DFT results

With PET-MAD-S 1.6 (machine-learned potential), we obtain for FeAs2 (space group Pnnm) (uniaxially strained by +1.5% along [100]) a V/N of 15.1 Å3/atom. Experiment gives unstrained FeAs2 (Pnnm) a volume of 15.24 Å³/atom (diffraction).
With SCAN, we obtain for Fe (space group Fm-3m) (remark: doubtful) a mean density of states in a window of roughly ±0.2 eV centred on E_F of 1.548 states/eV per atom and an average Fermi velocity of 3.831 10⁵ m/s.
With PBE+D4, we obtain for magnesite (MgCO3) (ε_biax = -0.5% in the (0001) plane) a m_e* of 1.15 m0.
Calculations on IrCu (space group Pmmn) with r²SCAN (remark: without LO-TO splitting) yield an ω_max(Γ) of 224 cm-1.
With r²SCAN, we obtain for AlGaP2 (space group P-4m2) (remark: doubtful: it includes the strain energy of another functional's geometry) a GaP–AlP mixing energy (F-43m endmembers as reference) of 2.493 meV/atom.
Calculations on WNbMo2 (space group Fm-3m) with MACE-MPA-0 (machine-learned potential) yield a lowest zone-center optical phonon frequency (negative if imaginary) of 174.2 cm-1.
With PBE, we obtain for Be (space group P6_3/mmc) a V/N of 8.0 Å3/atom. Experiment gives it a volume of 8.11 Å³/atom (diffraction).
With PBE, we obtain for Li8Se3O (space group Pm-3m) (remark: doubtful: the cell and its end members may not have kept one structure) a Li2O–Li2Se mixing energy (Fm-3m endmembers as reference) of 112.7 meV/atom.